DFT results

crystal & space group & system & functional & IP [eV] & lab value \\
\hline
PbC4O4 & I4/mcm & (100) surface & r²SCAN+rVV10 & 5.9 & - \\
Ag2W2O7 & P-1 & (010) surface & r2SCAN meta-GGA & 7.7 & - \\
Ag$_2$HgGeTe$_4$(001) surface & I$\bar{4}$2m & - & r²SCAN+rVV10 & 5.1 & - \\
trigonal Cr$_2$S$_3$(2$\bar{1}$$\bar{1}$4) surface & - & - & r2SCAN meta-GGA & 5.6 & - \\
HfGeTe$_3$(001) surface & Pnma & - & r²SCAN+D4 & 4.8 & - \\
MoOF$_3$(100) surface & P2$_1$/c & - & r2SCAN meta-GGA & 6.8 & - \\
RhBr$_3$(011) surface & Pnma & - & r²SCAN+U+rVV10 & 6.3 & - \\
BaBi$_2$O$_6$(0001) surface & P$\bar{3}$1m & - & r2SCAN meta-GGA & 5.2 & - \\
BaCa2O3 & P-3m1 & (10-12) surface & r2SCAN meta-GGA & 3.7 & - \\
AcSiSe$_3$(011) surface & P2$_1$/c & - & r²SCAN+D4 & 5.2 & - \\
BaAg2SiS4 & I222 & (010) surface & r²SCAN+rVV10 & 5.3 & - \\
CaZn$_2$P$_2$(10$\bar{1}$1) surface & P$\bar{3}$m1 & - & r²SCAN+rVV10 & 4.0 & CaZn2P2 (P-3m1): ionisation energy = 5 eV (powder, photoelectron yield spectroscopy) \\
Ba$_5$Bi$_3$O(011) surface & Fmmm & - & r2SCAN meta-GGA & 2.6 & - \\
Mg$_2$HgF$_6$(10$\bar{1}$1) surface & P$\bar{3}$1m & - & r2SCAN meta-GGA & 8.5 & - \\
Sc$_6$OsO$_{12}$(0001) surface & R$\bar{3}$ & - & r2SCAN meta-GGA & 5.4 & - \\
BiPS$_4$(101) surface & Ibca & - & r²SCAN+rVV10 & 6.2 & - \\
CuGa2AsTe2 & I-4m2 & (001) surface & r²SCAN+rVV10 & 4.7 & - \\
PbCu2SiS4 & P3221 & (10-10) surface & r2SCAN meta-GGA & 4.9 & - \\
AgBTe2 & I-42d & (110) surface & r2SCAN meta-GGA & 5.2 & - \\
Cs$_3$IO$_5$(101) surface & P4/nmm & - & r2SCAN meta-GGA & 3.4 & - \\
Ag$_2$HgSiSe$_2$S$_2$(100) surface & C2 & - & r2SCAN meta-GGA & 5.1 & - \\
ordered Mg$_{0.8}$Hg$_{0.2}$S(11$\bar{2}$0) surface & R3m & - & r2SCAN meta-GGA & 6.0 & - \\
SrGa$_2$Se$_2$S$_2$(112) surface & Fddd & - & r²SCAN+rVV10 & 5.6 & - \\
Tl$_2$Cu$_2$ZrS$_4$(001) surface & C2/m & - & r²SCAN+rVV10 & 3.7 & - \\